Q: What does r²SCAN give for monoclinic As2 Cd1 Mg1 Sb2 Si2 (C2)?
A: The mean atomic volume is 27 Å^3/atom.

Task: estimate the PET-OMAD-S (machine-learned potential) result for rhombohedral ordered Sc₀.₆Ga₀.₄N (R3̄m).
Answer: mean atomic volume 10 Å^3/atom

Task: estimate the rVV10 result for PdNiTe4 (P2/m) (+6.75% shear strain between [001] and [010]) (remark: without LO-TO splitting).
Answer: highest-frequency Γ mode without LO–TO splitting 194 cm^-1

Task: estimate the DFT-LDA result for tetragonal ordered IrIn₀.₅Ga₀.₅ (P4/mmm).
Answer: heat of formation -0.2 eV per atom

Task: estimate the RPA@r²SCAN result for trigonal Ir1 Na1 Te2 (P3̄m1).
Answer: heat of formation -0.6 eV per atom

Q: What does GGA-PBEsol give for rhombohedral Mg1 N2 Ti1 (R3̄m) (+3% biaxial strain in the (0001) plane)?
A: The calculated energy gap is 0.5 eV.

Q: What does r²SCAN+D3(BJ) give for monoclinic Nb2 O3 S1 (Pm)?
A: The mean nearest-neighbour (NN) distance of oxygen for a coordination number of 4 is 2.173 Å and the mean nearest-neighbour (NN) distance of sulfur for a coordination number of 4 is 2.532 Å.

Task: estimate the GGA-PBEsol result for orthorhombic Ni1 V5 (Cmmm) (remark: without LO-TO splitting).
Answer: highest-frequency Γ mode without LO–TO splitting 306 cm^-1

Q: What does GGA-PBEsol give for orthorhombic Ni2 Pb1 Sc2 (Immm)?
A: The lowest optical phonon frequency at Γ (imaginary shown as negative) is 69.79 cm^-1.

Q: What does mBJ give for tetragonal ordered Sn₀.₅Si₀.₅Se₂ (I4̄) (remark: doubtful)?
A: The directional harmonic mean hole mass ⟨1/mh*⟩⁻¹ is 0.862 m_e.

Q: What does DFT-LDA give for W2GaC (P63/mmc)?
A: The heat of formation is 0.0 eV per atom.

Q: What does GGA-PBEsol give for CoNi5 (P2/m)?
A: The magnetization M is 0.8 μB/atom.

Q: What does GGA-PBEsol give for rhombohedral Mg1 Se2 Sr1 (R3m)?
A: The static dielectric constant is 14.

Task: estimate the r²SCAN result for cubic Al2 Hf1 Ru1 (F4̄3m).
Answer: lowest optical phonon frequency at Γ (imaginary shown as negative) 157.6 cm^-1

Q: What does DFT-LDA give for rhombohedral In2 O1 Si1 (R3̄m)?
A: The calculated energy gap is 0.0 eV.

Q: What does HSE give for rhombohedral Mo2 Ti3 (R3̄m) (-1% biaxial strain in the (0001) plane) (remark: without LO-TO splitting)?
A: The highest-frequency Γ mode without LO–TO splitting is 258 cm^-1.

Task: estimate the CHGNet 0.3.0 (machine-learned potential) result for tetragonal Mg2 Sc1 Sn1 (P4/mmm).
Answer: lowest optical phonon frequency at Γ (imaginary shown as negative) 42.21 cm^-1

Task: estimate the PET-OMat-S (machine-learned potential) result for rhombohedral Ca2 Pd1 Pt3 (R3̄m).
Answer: K0 117 GPa

Task: estimate the r²SCAN result for orthorhombic Ca1 Cu1 La1 Rh1 (Amm2).
Answer: heat of formation -0.4 eV per atom

Task: estimate the r²SCAN result for monoclinic Al4 Ir1 Pt4 Rh1 (C2/m).
Answer: mean atomic volume 15 Å^3/atom

Q: What does v2-sregTM give for Fe2Pd4CuPt (Cmmm) (at 8 GPa)?
A: The density of states N(E) averaged over approximately EF ± 0.2 eV is 0.591 states/eV per atom, the spin polarisation of the electronic states near the Fermi level is -38.95 % and the maximum local spin moment is 3.245 μ_B.

Task: estimate the GGA-PBEsol result for monoclinic Au1 Bi1 K1 Rb1 (P2₁/m).
Answer: mean atomic volume 36 Å^3/atom

Q: What does PET-OMat-S (machine-learned potential) give for wurtzite gallium(III) nitride (+2.4% uniaxial strain along [11-20])?
A: The mean atomic volume is 12 Å^3/atom.
In experiments on unstrained GaN (P63mc), the volume is 11.52 Å³/atom (diffraction).

Task: estimate the DFT-LDA result for BaZn2AlGe (Imm2).
Answer: heat of formation -0.4 eV per atom